Calculated properties

compound  space group  functional  result  expt.
K2CeNb5O15  P4/mbm  r²SCAN+U  4d orbital population per Nb atom (occupied states) 2.5; normalized first moment of the occupied Nb 4d projected density of states about the VBM -5.69 eV; 2p orbital population per O atom (occupied states) 4.9; normalized first moment of the occupied O 2p projected density of states about the VBM -4.18 eV  -
terbium rhodium germanide Tb₂Rh₃Ge₅  Ibam  r²SCAN  5d orbital population per Tb atom (occupied states) 2.2; centre of gravity of the occupied Tb 5d states with respect to the Fermi energy -2.81 eV; 4d orbital population per Rh atom (occupied states) 8.4; centre of gravity of the occupied Rh 4d states with respect to the Fermi energy -3.09 eV; 4s orbital population per Ge atom (occupied states) 1.3; centre of gravity of the occupied Ge 4s states with respect to the Fermi energy -9.21 eV  -
actinium plutonium nitride AcPuN₃  C2/m  r²SCAN  distance to the convex hull 0.0 meV per atom; cohesion energy 5.53 eV atom⁻¹; ρ 10.93 g cm⁻³; ΔHf (incl. SOC) -1.378 eV atom⁻¹  -
MgGa2Te4  P-42m  HSE06  calculated E_gap 1.48 eV  -
Li₁₂Na₃O₁₆RbSi₄  I4/m  r²SCAN  pressure derivative of the band gap 81.8 meV/GPa; calculated hydrostatic deformation potential of the gap (dE_g/dlnV) -6.33 eV; calculated direct-gap volume deformation potential aV -6.39 eV; bulk modulus 77.4 GPa  -
vanadium palladium carbide V₂PdC  P6₃/mmc  r²SCAN  interband ε2 at 0.5 eV 66; interband ε2 at 0.75 eV 59; interband ε2 at 1 eV 41; interband ε2 at 1.25 eV 35; interband ε2 at 1.5 eV 35; interband ε2 at 2 eV 28  -
O₈P₂ScV  C2/m  r²SCAN+U  mh* (4° from a*) 8.4 m0; effective hole mass parallel to b 16 m0  -
MgNi₂Sn₂ intermetallic  Pmmn  r²SCAN  plasma frequency ωp 5.15 eV; rms band velocity at the Fermi level 6.92 ×10⁵ m/s; resistivity–mean free path product (ρλ) 13.4 ×10⁻¹⁶ Ω m²; lowest Drude plasma frequency 3.68 eV; plasma frequency along the direction where it is highest 5.85 eV; ρ0λ along the best axis 10.5 ×10⁻¹⁶ Ω m²  -
cobalt zinc arsenide CoZnAs  P4/nmm  r²SCAN  nearest-neighbour bond length d(Co–As) 2.41 Å; nearest-neighbour bond length d(Zn–As) 2.48 Å  -
AmBiCl₂O₂  P4mm  r²SCAN  magnetic moment 1.00 μB per atom  -
MgZn₃Ga₂ intermetallic  Immm  r²SCAN  B0 70 GPa  -
potassium calcium manganese bromide KCaMnBr₅  C2/c  r²SCAN+U+rVV10  mean atoms-in-molecules (AIM) charge on K 0.87 e; mean atoms-in-molecules (AIM) charge on Ca 1.57 e; mean atoms-in-molecules (AIM) charge on Mn 1.32 e; mean atoms-in-molecules (AIM) charge on Br -0.75 e  -
lithium neptunium bromide LiNpBr₅  C2/c  r²SCAN+rVV10  effective mass of electrons 18.00 m0  -
zirconium rhodium phosphide ZrRh₅P  P4/mmm  r²SCAN  average QTAIM atomic volume of Zr 11.7 Å³; average QTAIM atomic volume of Rh 15.9 Å³; average QTAIM atomic volume of P 11.6 Å³  -
magnesium vanadium germanide MgVGe  P4/nmm  r²SCAN  principal EFG component Vzz at the Mg site -1.48 ×10²¹ V/m²; ηQ(Mg) 0.06; Mg NQCC (absolute value) 7.13 MHz; highest pure quadrupole resonance frequency of magnesium 2.14 MHz; principal EFG component Vzz at the V site -2.44 ×10²¹ V/m²; ηQ(V) 0.22  -
Ni₂MnIn intermetallic  I4/mmm  r²SCAN  magnetic moment 1.23 μB per atom  Ni2MnIn (Fm-3m): saturation moment per atom = 1.143 μB (low-temperature magnetization)